Computed values

Compound; Space group; System; Method; Remark; Calculated band gap [eV]; measured
Cs2BaMgI2Br4; I4/mmm, tetragonal; -; hybrid DFT (HSE06); -; 4.90; -
CoPt2NiSi2; R3m; -0.75% biaxial strain in the (0001) plane; r2SCAN+rVV10; -; 0.00; -
ZnLa2; C2/c; -; hybrid DFT (HSE06); -; 0.00; -
titanium tritelluride; P2_1/m, monoclinic; under 2 GPa pressure; HSE06+D3(BJ); -; 0.00; -
La2PdCuGe2; P-6m2, hexagonal; under 6 GPa pressure; hybrid DFT (HSE06); -; 0.00; -
AlIn3P2Sb2; Cm, monoclinic; -; HISS; -; 1.17; -
Sr2PbSe3; P-3m1, trigonal; -; r2SCAN0; -; 3.37; -
CaSr2As2; P-3m1, trigonal; -; WC; -; 0.57; -
Rh2CdIn3; Fmmm, orthorhombic; -; hybrid DFT (HSE06); -; 0.00; -
MgSc2O4; R3m, rhombohedral; lattice parameters set to MgGa2O4 values; hybrid DFT (HSE06); -; 6.00; -
FrRb2Ag3As2; R-3m, rhombohedral; -; hybrid DFT (HSE06); -; 1.88; -
HgMn3STe3; Amm2, orthorhombic; -; hybrid DFT (HSE06); "not the ground state; doubtful"; 0.33; -
Sc2NbAlC; P4/mmm; -; MS1; -; 0.00; -
AgCu; P6_3/mmc, hexagonal; -; DFT (LDA); -; 0.00; -
wurtzite GaAs; P63mc; -; evGW@r2SCAN; -; 1.48; GaAs (zincblende, F-43m): band gap = 1.43 eV
SbTeCl; P6_3mc, hexagonal; -; GW (G0W0 from PBE); -; 1.46; -
L12 trinickel silicide; -; uniaxial [110] strain of +1%; HSE03; -; 0.00; unstrained Ni3Si (Pm-3m): band gap = 0 eV (metallic, no gap)
Mo2GaC MAX phase; P6_3/mmc, hexagonal; biaxially strained by -1% in the (0001) plane; hybrid DFT (HSE06); -; 0.00; unstrained Mo2GaC (P63/mmc): band gap = 0 eV (a metal, no gap)
ZrSiSb2; Amm2, orthorhombic; -; hybrid DFT (HSE06); -; 0.00; -
In3AlN3As; Cm, monoclinic; -; hybrid DFT (HSE06); -; 0.00; -
BaPdGe3; I4mm; at 1 GPa; DFT-PBEsol; -; 0.00; -
rock-salt TiN; Fm-3m; -1% biaxial strain in the (111) plane; hybrid DFT (HSE06); -; 0.00; unstrained TiN (rock-salt (B1), Fm-3m): band gap = 0 eV (a metal, no gap)
CaLa2CrO6; R-3, rhombohedral; -; DFT (r2SCAN); doubtful: the run may have ended in a false, metastable or unconverged electronic or spin state; 0.00; -
Ta3CN2; P-62m, hexagonal; -; HISS; -; 0.00; -